Compound, Symmetry, System, Theory, Remark, Result, experimental value
Ge2BiSbTe5, Cm, +3% biaxial (010) strain at constant perpendicular cell length, DFT (PBE), -, average nearest-neighbor distance ⟨dNN⟩ 2.841 angstrom; distance from tellurium to the closest atom in its first coordination shell 2.716 angstrom; first-shell Te bond distance (max.) 3.695 angstrom, -
Tl3AsS3, R3m, at 1 GPa, PET-OMAD-S (machine-learned potential), -, atomic volume 24.6 Å3/atom, Tl3AsS3 (R3m) at ambient pressure: volume 26.41 Å³/atom (diffraction)
BeSrF4 (beryllium strontium fluoride), Pmmn, -, LAK, -, electron effective mass 0.56 mₑ, -
hexagonal close-packed ruthenium metal, -, -2.4% isotropic strain within the (10-10) plane, PW91, -, N(E) within ~0.2 eV of EF 0.794 states/eV per atom; mean Fermi velocity ⟨vF⟩ 6.827 10⁵ m/s; E_strain 34.47 meV per atom; avg. in-plane stress (+ = tension) -17.63 GPa, -
BaCl2, Pnma, -, PBEsol+D3(BJ), -, electron effective mass 0.65 mₑ, -
InGa4As5 (indium gallium arsenide), I-4m2, -, DFT (PBEsol), doubtful: the gap is so narrow that the bands may be crossed or inverted, theoretical smallest direct gap 0.136 eV, "Ga0.8In0.2As (alloy, F-43m): band gap 1.13 eV (film, 300 K, direct; epitaxial single crystal on (100) GaAs, n = 1e17-1e18 cm-3, electroreflectance)"
PbZn3SeSTe2, Cm, -, DFT (PBEsol), -, atomic volume 26.4 Å3/atom, -
CdS, P63mc, on the lattice of CdSe, HSE06@PBE, -, theoretical energy band gap 1.84 eV, unstrained CdS (P63mc): band gap 2.4 eV (295 K)
InB4Sb5, R3m, -, PET-OMAD-S (machine-learned potential), -, atomic volume 20.6 Å3/atom, -
Mn2SeTe, P-6m2, -, SevenNet-l3i5 (machine-learned potential), without LO-TO splitting, highest phonon wavenumber at q = 0 (without LO–TO splitting) 165 cm⁻¹, -
intermetallic Au2Cu2InSn, I4mm, -, DFT-LDA, -, theoretical energy band gap 0.00 eV, -
CdZnTeSe, R3m, +2.4% shear strain between [1-100] and [0001], DFT (PBEsol), -, electron effective mass 0.07 mₑ, -
K4Cd2CS2, P4/mmm, at 1.5 GPa, DFT (PBEsol), -, atomic volume 23.8 Å3/atom, -
intermetallic RuAl2, I4/mmm, "ε_[100] = -1%, uniaxial", DFT (PBE), -, lowest zone-center optical phonon frequency (negative if imaginary) 245.6 cm⁻¹, -
B1 lanthanum monoselenide, -, -, DFT (r2SCAN), -, "elastic constant C44 18.09 GPa; νH 0.303; speed of sound (longitudinal, polycrystalline) 4.379 km/s; transverse wave speed cT in a polycrystalline solid 2.329 km/s; elastic-constant Debye temperature TD 253.9 K", "Debye temperature 231 K (calorimetric, low-temperature specific heat)"
MgSn5O6, Cm, "+2.4% uniaxial strain along [010], other dimensions held", DFT (PBE), doubtful, electron effective mass 0.48 mₑ, -
Ge3Si, P-4m2, -, GFN1-xTB (tight binding), -, atomic volume 23.7 Å3/atom, -
PbCl2 (lead(II) chloride), -, "freestanding sheet, at the lattice parameters of PbBr2", DFT (PBE), -, E_vac − E_CBM 4.31 eV, -
PdTe2, P-3m1, +2.4% biaxial strain in the (0001) plane, CHGNet 0.3.0 (machine-learned potential), -, E_strain 2.497 meV per atom; avg. in-plane stress (+ = tension) 0.825 GPa, -
HfGe3O8, C2/m, -, DFT (PBEsol), -, electron effective mass 0.29 mₑ, -
rock-salt TiN, Fm-3m, +0.75% biaxial strain in the (110) plane, DFT (PBE), -, N(E) within ~0.2 eV of EF 0.433 states/eV per atom; mean Fermi velocity ⟨vF⟩ 6.886 10⁵ m/s; E_strain 1.874 meV per atom; avg. in-plane stress (+ = tension) 4.245 GPa, -
HfW3C4 (hafnium tungsten carbide), P-43m, -, PET-OMAD-S (machine-learned potential), -, GH 33.70 GPa; Hill-averaged Young's modulus 96.69 GPa; elastic constant C11 301.3 GPa; elastic constant C12 218.1 GPa; elastic constant C44 29.26 GPa; νH 0.434, -
cubic perovskite lead metastannate, -, -, GW (G0W0 from PBE), -, theoretical smallest direct gap 3.417 eV, "PbSnO3 (Fd-3m): band gap 2.8 eV (powder, UV-vis diffuse reflectance)"
GaAlBAs3, C2221, -, DFT (PBE), -, orientationally averaged effective hole mass (harmonic average) 0.188 mₑ, -
alpha-titanium, P63/mmc, +1% isotropic strain within the (0001) plane, DFT (PBE), -, a-axis length 2.969 angstrom; lattice parameter c 4.610 angstrom; crystallographic density Dx 4.518 g/cm³; average nearest-neighbor distance ⟨dNN⟩ 2.872 angstrom; distance from titanium to the closest atom in its first coordination shell 2.872 angstrom; first-shell Ti bond distance (max.) 2.969 angstrom, "unstrained Ti (P63/mmc): density 4.5 g/cm³ (298 K); unstrained Ti (hcp, P63/mmc): a = 2.95, c = 4.67 Å"
V2C (divanadium carbide), P-3m1, at the lattice parameters of Ta2C, DFT-LDA, -, N(E) within ~0.2 eV of EF 0.932 states/eV per atom; mean Fermi velocity ⟨vF⟩ 1.713 10⁵ m/s, -
Ca6N2SbAs, Fm-3m, +2.4% biaxial (110) strain at constant perpendicular cell length, DFT (PBE), -, E_strain 11.15 meV per atom; avg. in-plane stress (+ = tension) 3.234 GPa, -
Sn7C (tin carbide), P-43m, -, PET-MAD-S 1.6 (machine-learned potential), -, E_form 0.39 eV per atom, -
monoclinic Nb6C5, C2/m, +4.5% biaxial strain in the (010) plane, DFT (PBEsol), -, a-axis length 5.694 angstrom; b 9.186 angstrom; lattice parameter c 5.680 angstrom; crystallographic density Dx 7.329 g/cm³; average nearest-neighbor distance ⟨dNN⟩ 2.146 angstrom; distance from niobium to the closest atom in its first coordination shell 2.125 angstrom, "Nb6C5 (C2/m): a = 5.447, b = 9.435, c = 5.447 Å (diffraction, on the paper's own axes)"
Sn4S5Se3, Pm, "Pm ordering, 33% unlike pairs", r²SCAN+D3(BJ), -, energy difference ΔE with respect to the Pm arrangement having 50% dissimilar-atom pairs 3.099 meV per atom, -
scrutinyite-type stannic oxide, -, +1% isotropic strain within the (010) plane, PET-MAD-S 1.6 (machine-learned potential), -, atomic volume 12.0 Å3/atom, unstrained SnO2 (P42/mnm): volume 11.92 Å³/atom (diffraction)
NbVO5 (niobium vanadium oxide), Cm, sheared by +6.75% between the [010] and [100] axes, PBE+U, -, orientationally averaged effective hole mass (harmonic average) 2.067 mₑ; E_strain 4.569 meV per atom; shear stress τ 1.641 GPa, -